{"compound": "NbO4Ti", "space_group": "Cmmm, No. 65", "system": "ε_biax = +3% in the (001) plane", "method": "SevenNet-0 (machine-learned potential)", "volume [Å³ per atom]": 11.9}
{"compound": "B1 indium mononitride", "method": "rSCAN", "volume [Å³ per atom]": 12.6, "expt.": "InN (P63mc): volume 15.39 Å³/atom (diffraction)"}
{"compound": "Pb2GeSn", "space_group": "P3m1", "method": "PBEsol", "volume [Å³ per atom]": 34.4}
{"compound": "AlGaMgS4", "space_group": "R3m, No. 160", "method": "PBE", "volume [Å³ per atom]": 20.9}
{"compound": "ordered Hf0.5Zr0.5NbO4", "space_group": "Cm, No. 8", "method": "MACE-MPA-0 (machine-learned potential)", "volume [Å³ per atom]": 13.9}
{"compound": "NiAs-type CuSn", "space_group": "P6_3/mmc, No. 194", "method": "PBE", "volume [Å³ per atom]": 19.4, "expt.": "volume 19.33 Å³/atom (diffraction)"}
{"compound": "Ag2PdSn", "space_group": "Pm, No. 6", "system": "ε_biax = -1.5% in the (100) plane", "method": "CHGNet 0.3.0 (machine-learned potential)", "remark": "doubtful: it relaxed to a cell whose proportions differ from the given one's by over 8%", "volume [Å³ per atom]": 18.7}
{"compound": "ordered In0.5Al0.5Sb", "space_group": "R3m, No. 160", "system": "at 8 GPa", "method": "MACE-MPA-0 (machine-learned potential)", "volume [Å³ per atom]": 28.8}
{"compound": "ordered Hg0.5Zn0.5Te", "space_group": "P6_3mc, No. 186", "method": "PET-MAD-S 1.6 (machine-learned potential)", "volume [Å³ per atom]": 31.9}
{"compound": "palmierite-type O8P2Sr3", "method": "MACE-MPA-0+D3(BJ) (machine-learned potential)", "volume [Å³ per atom]": 12.9, "expt.": "volume 12.76 Å³/atom (300 K, diffraction)"}
{"compound": "Ga2InP3", "space_group": "P3m1, No. 156", "method": "PBEsol", "volume [Å³ per atom]": 21.8}
{"compound": "ordered Li2Mg0.5Zn0.5Si0.5Ge0.5O4", "space_group": "Pm, No. 6", "system": "at 1.5 GPa", "method": "PBEsol", "volume [Å³ per atom]": 10.3}